Computed values

- CdCaC2O6 (R-3, no. 148): G0W0+BSE binding energy of the lowest direct exciton 1.857 eV, refractive index at 589 nm with excitons 1.780
- PtCo6Ge4 (P3m1, no. 156), under biaxial strain of -3% in the (0001) plane: DFT-LDA net magnetic moment 0.13 μB per atom
- CaLaGaPb (Amm2): PET-OMat-S (machine-learned potential) formation energy -0.54 eV per atom
- NiCoMn5 (R3m, no. 160): r2SCAN+rVV10 volume 10.3 Å³ per atom
- Bi2CF2 (P-3m1, no. 164): optB88-vdW calculated band gap 0.00 eV
- Ta5Nb4 (I4/mmm): GGA-PBEsol volume 17.6 Å³ per atom
- W2VSi6 (Immm, no. 71), P = 16 GPa: rev-vdW-DF2 density of states within about 0.2 eV of the Fermi level 0.282 states/eV per atom
- Sn4Pd7NiHf4 (P-43m, no. 215): r²SCAN formation energy -0.67 eV per atom
- Na3Ba3Sb2Bi (P-62m, no. 189), under +3.6% shear between [11-20] and [0001]: GLLB-SC hole mass (harmonic mean over directions) 0.306 m_e
- V2MgB6 (P6/mmm, no. 191): HSE (remark: doubtful: it includes the strain energy of another functional's geometry) formation energy -0.56 eV per atom
- ErCsTe2 (R-3m, no. 166): MACE-MPA-0 (machine-learned potential) (remark: without LO-TO splitting) highest zone-center phonon frequency 129 cm⁻¹
- ordered ZnSn0.5Ge0.5P2 (C2, no. 5), chemically ordered, I-4: GGA-PBEsol volume 21.0 Å³ per atom
- C6H4BCl3N2Se (C2/m, no. 12), P = 1.5 GPa: r2SCAN+D3(BJ) (remark: doubtful) hole mass (harmonic mean over directions) 2.015 m_e
- Ni2Pt2PdMn (P2/m, no. 10): TM net magnetic moment 0.00 μB per atom
- thallium hexachlorostannate (Fm-3m, no. 225), under biaxial strain of -1.5% in the (001) plane: GGA-PBEsol lowest optical phonon at the zone centre (negative if imaginary) -33.71 cm⁻¹, mean electronic relative permittivity 4.123, long-wavelength refractive index (mean over directions) 2.031 [expt.: unstrained Tl2SnCl6 (Fm-3m): refractive index 1.886 (powder, at 589 nm, grain immersion in white light)]
- manganese(II) telluride (P63/mmc, no. 194), under biaxial strain of +2% in the (0001) plane: r²SCAN largest spin moment on one atom 4.161 μB [expt.: unstrained MnTe (NiAs type, P63/mmc): ordered moment 5 μB (for Mn)]
- ZnYPTe (R-3m, no. 166): r2SCAN+D3(BJ) formation energy -1.04 eV per atom
- RuWTi2N4 (P-6m2, no. 187): r2SCAN-L calculated band gap 0.00 eV
- copper zinc tin sulfide (Ama2, no. 40): GGA-PBEsol density of states within about 0.4 eV of the Fermi level 0.304 states/eV per atom, energy relative to the I-42m order 75.60 meV/atom
- NiPtSi2 (Pm, no. 6), under biaxial strain of -0.8% in the (001) plane: r²SCAN lattice constant a 5.315 Å, lattice constant b 3.434 Å, lattice constant c 11.75 Å, density 9.598 g/cm³, mean distance to the nearest neighbour 2.329 Å, shortest distance from Ni to its first shell of neighbours 2.255 Å
- ruthenium sesquioxide (Cmcm, no. 63), lattice fixed to that of Fe2O3: PBEsol+DMFT largest lasting moment of a d shell in the paramagnet 1.306 μB, largest instantaneous moment of a d shell 2.134 μB, mass enhancement of the quasiparticles 2.229
- Pd2Co7La3 (R-3m, no. 166): GGA-PBEsol density of states within about 0.4 eV of the Fermi level 1.254 states/eV per atom, spin polarisation near the Fermi level -57.84 %, shear modulus (Hill average) 17.14 GPa, Young's modulus (Hill average) 49.17 GPa, elastic constant C11 172.5 GPa, elastic constant C12 126.4 GPa
- AuRuMn2Sb2 (P-4m2, no. 115): DFT-LDA formation energy 0.21 eV per atom
- Ag3Ni2Y3 (P-62m, no. 189), under biaxial strain of +1% in the (0001) plane: GGA-PBEsol energy relative to the unstrained cell 1.740 meV/atom, mean in-plane stress, positive in tension 1.270 GPa